{"compound": "KTlBi2", "space_group": "P-3m1", "method": "r2SCAN+rVV10", "theoretical bandgap energy [eV]": 0.0}
{"compound": "AcTe2S", "space_group": "Cmcm, orthorhombic", "method": "r2SCAN+rVV10", "V/N [A^3/atom]": 30}
{"compound": "Ag3Zn2In", "space_group": "P-3m1, trigonal", "method": "r²SCAN", "density [g/cm3]": 9.28, "ΔE vs. competing phases [meV atom⁻¹]": 58, "cohesive energy Ec [eV atom⁻¹]": 2.32, "total DOS at the Fermi energy [per eV per atom]": 0.21}
{"compound": "Sc4AlO3", "space_group": "P63/mmc", "system": "(10-10) surface", "method": "r²SCAN", "WF [eV]": 3.2}
{"compound": "GdYH2O2", "space_group": "P4/nmm", "method": "Boltzmann equation in r2SCAN", "proportion of κL due to wave-like phonon tunnelling at room temperature (Boltzmann equation, r2SCAN) [%]": 2.93, "mean relative phonon linewidth at room temperature (BTE, r2SCAN) [%]": 1.68}
{"compound": "Tl5AlO4", "space_group": "P21/c, monoclinic", "method": "HSE", "theoretical bandgap energy [eV]": 2.4}
{"compound": "CuAs2", "space_group": "Pca21, orthorhombic", "method": "HSE", "net magnetic moment μ [μ_B/atom]": 0.0}
{"compound": "LuAlO3", "space_group": "Ia-3", "method": "r²SCAN", "theoretical bandgap energy [eV]": 5.0}
{"compound": "SrB2O4", "space_group": "Pbcn, orthorhombic", "method": "r2SCAN+rVV10", "V/N [A^3/atom]": 12, "measured": "volume = 12.26 Å³/atom (293 K, diffraction)"}
{"compound": "CuPtO2", "space_group": "Pmna, orthorhombic", "system": "temperature: 300, mass of: Pt, mass: 106.4", "method": "Boltzmann equation in r2SCAN+U, with Pt's mass set to 106.4", "mean relative phonon linewidth at room temperature (BTE, r2SCAN+U, one element's mass changed) [%]": 0.58, "off-diagonal fraction of the phonon thermal conductivity at room temperature in an r2SCAN+U BTE calculation with the mass of one atomic species changed [%]": 0.27, "τ_4ph⁻¹/τ_tot⁻¹ of heat-carrying modes (300 K, BTE, r²SCAN+U, modified mass for one element) [%]": 14.6, "Λ50 at room temperature (phonon BTE, r2SCAN+U, mass of one element changed) [nm]": 158.3}
{"compound": "ZnBeS2", "space_group": "I-42d", "system": "temperature: 300", "method": "HSE", "lattice thermal conductivity along the most conductive direction at room temperature from the Boltzmann transport equation with HSE06 [W m-1 K-1]": 21.39, "directionally averaged lattice thermal conductivity κL of the isotopically pure crystal at room temperature from the HSE06 phonon BTE [W m-1 K-1]": 22.29, "4ph share of the total scattering rate of heat-carrying phonons at room temperature (HSE06 phonon BTE) [%]": 6.8, "mean free path above which phonons carry half of the heat at room temperature (Boltzmann transport, HSE06) [nm]": 247.2, "lattice thermal conductivity κa at room temperature (Boltzmann transport, HSE06 hybrid functional) [W m-1 K-1]": 21.39, "HSE06-BTE κl ∥ b at room temperature [W m-1 K-1]": 21.39}
{"compound": "Zn2InNS2", "space_group": "Cmc21, orthorhombic", "method": "r2SCAN+rVV10", "V/N [A^3/atom]": 18}
{"compound": "SrPb4Se5", "space_group": "I4/m", "system": "temperature: 600, bands: hse06, carriers: electrons, doping: 19", "method": "r2SCAN's bands fitted to HSE06's (with spin-orbit coupling)", "Eg of the adopted band structure in HSE06 with spin-orbit interaction [eV]": 1.02}
{"compound": "CsTl3Sn4S6", "space_group": "P21, monoclinic", "method": "r²SCAN", "net magnetic moment μ [μ_B/atom]": 0.0}
{"compound": "NdSbSe", "space_group": "Pnma", "method": "r2SCAN, of the electrons alone, at long wavelengths", "linear birefringence": 0.513, "refraction index": 3.772}
{"compound": "HfSnO4", "space_group": "Cmmm, orthorhombic", "method": "a photodiode's simulation (drift-diffusion, with HSE06's gap and AMSET on r2SCAN's bands)", "photodetector bandwidth [GHz]": 6.51, "product of 3 dB bandwidth and QE [GHz]": 6.51, "photodiode saturation current density [A/cm²]": 882.1, "photodiode quantum efficiency (QE) at 193 nm [%]": 100}
{"compound": "LiCu2Mn6Te9", "space_group": "P3m1, trigonal", "method": "r2SCAN+DMFT at 600 K with no U on the anions and a fixed double counting, paramagnetic, from the conductivity under 0.5 eV", "DMFT plasma frequency from the optical conductivity below 0.5 eV [eV]": 2.70}
{"compound": "LiC6", "space_group": "R-3m, rhombohedral", "method": "r²SCAN", "B0 [GPa]": 160}
{"compound": "Li2Zr4N5", "space_group": "P-3m1, trigonal", "method": "r²SCAN", "net magnetic moment μ [μ_B/atom]": 0.0}
{"compound": "In2Se3", "space_group": "P-3m1, trigonal", "method": "HSE06, on the structure from r2SCAN+rVV10", "ε∞ (HSE06)": 8.37, "measured": "In2Se3 (phase not stated): electronic permittivity = 9.53"}
{"compound": "PbBiO2Cl", "space_group": "Pnma, orthorhombic", "system": "gap: HSE06, wavelength: 193, period: 100, width: 30, height: 150", "method": "r2SCAN+rVV10 with the gap of HSE06, with independent particles", "thin-film refractive index (n) at λ = 193 nm": 2.62, "film k at 193 nm": 1.78}
{"compound": "(1 0 0)-oriented PtSiS surface", "space_group": "P213, cubic", "method": "r²SCAN", "ionization potential (IP) [eV]": 5.7}
{"compound": "Cd3O2S", "space_group": "Cc, monoclinic", "method": "HSE", "V/N [A^3/atom]": 19}
{"compound": "ordered Sn0.1Ge0.5Si0.4", "space_group": "P21, monoclinic", "method": "HSE", "formation energy [eV atom⁻¹]": 0.0}